DFT results

AcCuTeSe (P21/c)
functional: hybrid DFT (HSE06)
calculated band gap: 1.35 eV

Li10SrLa4Al4SiO20 (Cm), (221) slab
functional: DFT (r2SCAN)
surface energy: 1.29 J/m²

Na4CaMgPd4 (Cmmm)
functional: DFT (r2SCAN)
shear modulus: 11 GPa
Young's modulus: 29 GPa

Tl2ReTc3O16 (I-4)
functional: r²SCAN+rVV10
volume: 14.9 Å³ per atom

Ir2MnSi (I4/mmm)
functional: DFT (r2SCAN)
largest atomic moment: 3.67 μB
magnetisation: 0.00 T
size of the spin polarisation at Fermi level: 0.00 %
lead of parallel spins over the best other order: -15 meV per magnetic atom

SrCa(CO3)2 (R-3)
functional: DFT (r2SCAN)
volume: 13.2 Å³ per atom
lab value: SrCa(CO3)2 (Pmc21): volume = 12.24 Å³/atom (diffraction)

Si3N4 (C2/m)
functional: hybrid DFT (HSE06)
calculated band gap: 4.62 eV
lab value: Si3N4 (amorphous): band gap = 5.0 eV (stoichiometric)

MnNi3Al4 (R-3m), (01-15) surface
functional: DFT (r2SCAN)
work function: 4.56 eV

Mg2RhPd (Fm-3m)
functional: DFT (r2SCAN)
energy of formation: -0.63 eV per atom

Mg2HfSn2Se8 (P4_3), (101) slab
functional: r²SCAN+rVV10
remark: perhaps lowered by a distortion
surface energy: 0.49 J/m²

CsMg6(BF4)F12 (C2/m)
functional: DFT (r2SCAN)
net moment: 0.00 μB per atom

pyrochlore lutetium stannate
functional: DFT (r2SCAN)
remark: without LO-TO splitting
top optical phonon: 762 cm⁻¹

Cs18Br19 (P-1)
functional: r²SCAN+rVV10
calculated band gap: 1.90 eV

Zr36Cd15In3N19 (P-6m2)
functional: DFT (r2SCAN)
energy of formation: -1.09 eV per atom

K2TaNbO6 (Amm2)
functional: DFT (r2SCAN)
net moment: 0.00 μB per atom

chalcopyrite magnesium silicon diphosphide
functional: the study of doping limits (r²SCAN, against HSE06's band edges)
p-type doping limit above the valence-band top: 0.29 eV
n-type doping limit below the conduction-band bottom: -0.44 eV
higher doping limit: 0.29 eV

TbVSi (P4/nmm)
functional: DFT (r2SCAN)
volume: 19.1 Å³ per atom

Na2Sc3Cu4Sn4 (R-3m)
functional: r²SCAN+rVV10
bulk modulus: 56 GPa

Cr (Im-3m)
functional: DFT (r2SCAN)
energy of formation: 0.00 eV per atom

ThBi2 (Pnma)
functional: r²SCAN+rVV10
energy of formation: -0.68 eV per atom

Hf3Si4Se2 (I4/mmm)
functional: r²SCAN+rVV10
net moment: 0.00 μB per atom

CaO (P63/mmc), (11-28) surface
functional: DFT (r2SCAN)
surface energy: 1.19 J/m²
lab value: CaO (Fm-3m): mean surface energy = 1.31 J/m² (296 K, total surface energy, heat of solution)

Tb2GaAlO6 (P2_1/c)
functional: hybrid DFT (HSE06)
remark: 4f levels left out
calculated least direct gap: 6.87 eV

LaAuSb (P63/mmc), (11-24) surface
functional: DFT (r2SCAN)
surface energy: 0.90 J/m²